Computed values

| Compound | Symmetry | System | Theory | Remark | Result | measured |
|---|---|---|---|---|---|---|
| YAuIn | P6̄2m | - | DFT (r2SCAN) | - | lowest optical phonon at the zone centre (negative if imaginary) 66.13 cm⁻¹ | - |
| MgPtPd2 | P4/mmm | -1% biaxial strain in the (001) plane | PET-OMat-S (machine-learned potential) | - | energy relative to the unstrained cell 0.983 meV/atom; mean in-plane stress, positive in tension -1.005 GPa | - |
| Cu₃NCl₂I | Pm | - | PBEsol+SOC | - | magnetic moment 0.12 μB per atom | - |
| AgAlSiS₄ | I4̄ | - | hybrid DFT (HSE06) | - | calculated band gap 4.08 eV | - |
| AgCuAl₂Se₄ | I4̄2m | - | DFT (PBEsol) | - | lowest optical phonon at the zone centre (negative if imaginary) 51.14 cm⁻¹ | - |
| Ag2CdSnSTe3 | Cm | -3% uniaxial strain along [010] | DFT (PBEsol) | - | energy relative to the unstrained cell 3.623 meV/atom; uniaxial stress, positive in tension -1.256 GPa | - |
| AlB₄N₅ | R3m | -0.5% biaxial strain in the (0001) plane | DFT (PBEsol) | - | energy relative to the unstrained cell 0.960 meV/atom; mean in-plane stress, positive in tension -4.173 GPa | - |
| Hg4Se3S | Amm2 | -1.5% uniaxial strain along [010] | DFT (r2SCAN) | - | calculated band gap 0.00 eV | - |
| BiSeI | C2/m | - | r2SCAN+D4 | - | hole mass (harmonic mean over directions) 0.770 m_e | - |
| ordered Mg₀.₁₂₅Zn₀.₈₇₅S | P3m1 | - | DFT (PBEsol) | - | hole mass (harmonic mean over directions) 0.472 m_e; shear modulus (Hill average) 30.83 GPa; Young's modulus (Hill average) 81.39 GPa; elastic constant C11 118.4 GPa; elastic constant C12 58.08 GPa; elastic constant C13 46.66 GPa | - |
| TiBiS₂ | P6̄m2 | +3.6% shear strain between [11-20] and [0001] | DFT (PBEsol) | without LO-TO splitting | highest zone-center phonon 411 cm⁻¹ | - |
| Sr₂CaBN₃ | P4/mmm | - | vdW-DF3-opt2 | - | volume 16.3 Å³ per atom | - |
| KBTiO₄ | I4̄ | - | DFT (PBEsol) | doubtful | hole mass (harmonic mean over directions) 2.098 m_e | - |
| AuBr | Cmme | - | DFT (LDA) | - | volume 25.7 Å³ per atom | AuBr (I41/amd): volume = 27.85 Å³/atom (diffraction) |
| ordered Sn₀.₃Si₀.₇ | I4̄m2 | - | DFT (r2SCAN) | - | volume 24.0 Å³ per atom | - |
| Pb2CuO2F2 | I4/mmm | on the lattice of Ba2CuO2F2 | SevenNet-l3i5 (machine-learned potential) | - | lowest optical phonon at the zone centre (negative if imaginary) -86.29 cm⁻¹ | - |